First-principles data

formula  symmetry  case  experiment  method  volume [Å³/atom]
cubic Co<sub>2</sub>Nb  Fd-3m  -  volume 12.95 Å³/atom (diffraction)  PBEsol  12
trigonal La<sub>2</sub>LuO<sub>6</sub>Y  P3m1  (0001)-plane biaxial strain: -2.25%  -  PBEsol  14
monoclinic ordered Ba<sub>0.5</sub>Sr<sub>0.5</sub>TiO<sub>3</sub>  Cm  -  -  MACE-MPA-0 (machine-learned potential)  13
cubic AsCu<sub>3</sub>  Pm-3m  -  AsCu3 (P-3c1): volume 13.48 Å³/atom (diffraction)  PBE  13
monoclinic AgAu<sub>2</sub>Pt<sub>3</sub>  C2  (001)-plane biaxial strain: +1.6%  -  EAM (force field)  16
monoclinic ordered CdS<sub>0.5</sub>Se<sub>0.5</sub>  Pm  ε_[100] = -0.5%, uniaxial  -  Stillinger-Weber (force field)  26
CdI2-type iridium ditelluride  -  (0001)-plane biaxial strain: +3%  unstrained IrTe2 (C2): volume 23.77 Å³/atom (100 K, diffraction)  optB88-vdW  27
CsCl-type cobalt monoaluminide  -  -  -  PBEsol  11
hexagonal CInTaZr  P-6m2  -  -  r²SCAN  17
SnSiO4  Cmmm  -2% biaxial strain in the (001) plane  -  PBE  10
rhombohedral ordered Hf<sub>0.25</sub>Zr<sub>0.75</sub>O<sub>2</sub>  R-3m  at 7.5 GPa  -  PBE  11
tetragonal ordered Sn<sub>0.75</sub>Si<sub>0.25</sub>  P-4m2  -  -  PBEsol  31